Formula, Space group, Case, Theory, Remark, Mean atomic volume [Å³/atom], expt.
Pt-Au-In compound PtAuIn₃, P2/m, -, r2SCAN, -, 21, -
As1 Au1 O6 Sr2, C2/m, +0.75% biaxial strain in the (010) plane, r2SCAN, -, 13, -
cesium rubidium rhenium oxide CsRb₂ReO₄, I4̄, -2.4% uniaxial strain along [110], PET-OMAD-S (machine-learned potential), -, 21, -
WSe2, P-6m2, -3% biaxial strain in the (0001) plane, GFN1-xTB (tight binding), doubtful: it relaxed to a cell whose proportions differ from the given one's by over 8%, 18, unstrained WSe2 (P63/mmc): volume = 20.26 Å³/atom (diffraction)
Br2 Cl4 Ir1 Li2, P1̄, -1% biaxial strain in the (001) plane, rev-vdW-DF2, -, 21, -
Ta6WMo, Pmmm, -, EAM (force field), -, 17, -
Y-Ir-Pd compound Y₂IrPd₃, R3̄m, at 8 GPa, PBEsol, -, 17, -
O2 Se1, P2₁2₁2₁, at 2 GPa, rev-vdW-DF2, -, 13, "O2 Se1 (P42/mbc) at ambient pressure: volume = 14.75 Å³/atom (286 K, diffraction)"
Mn-Rh compound MnRh, Pm3̄m, -, PET-OMat-S (machine-learned potential), -, 14, volume = 14.20 Å³/atom (diffraction)
LiCd2GaSe4, I-4, -, PBEsol, -, 25, -
BI3, P63/m, -, r2SCAN+D3(BJ), doubtful: two programs disagree under rev-vdW-DF2, 39, volume = 38.96 Å³/atom (diffraction)
CH₈N₄O₄Te, P1̄, +2% biaxial strain in the (100) plane, rVV10, -, 10, -
CuRhNi2Al2, Amm2, -, MACE-MPA-0 (machine-learned potential), -, 13, -
C3 Ge3 Si5 Sn1, P3m1, -, rSCAN, -, 16, -
barium strontium zirconium oxide BaSrZr₂O₆, R3m, at 5 GPa, MACE-MPA-0 (machine-learned potential), -, 15, -
PbIrF6, R-3, -, r2SCAN, -, 16, -